DFT results

Calculations on hexagonal Li4IrAuIn2 in P-6m2 with DFT (PBEsol) yield an average volume per atom of 18 Å³ per atom.
With DFT (PBEsol), we obtain for trigonal CaBePH in P3m1 an average volume per atom of 13 Å³ per atom.
With DFT-LDA, we obtain for cubic VMoMnGe in F-43m (remark: not the ground state; doubtful) an average volume per atom of 13 Å³ per atom.
Calculations on orthorhombic BiN2F5 in Immm with r2SCAN+D3(BJ) (remark: doubtful: two programs disagree under rev-vdW-DF2) yield an average volume per atom of 17 Å³ per atom.
Calculations on rhombohedral Al6N5P in R3 with HSE06 hybrid DFT yield an average volume per atom of 12 Å³ per atom.
With PET-OMAD-S (machine-learned potential), we obtain for tetragonal Pt5AlGe in P4/mmm an average volume per atom of 15 Å³ per atom.
Calculations on Ga4TeSe3 in Pm with rev-vdW-DF2 yield an average volume per atom of 26 Å³ per atom.
Calculations on Ag6GeSO8 in I41/amd (+1% biaxial strain in the (001) plane) with MS-PBEl yield an average volume per atom of 14 Å³ per atom. Experiment gives unstrained Ag6GeSO8 (I41/amd) a volume of 14.42 Å³/atom (diffraction).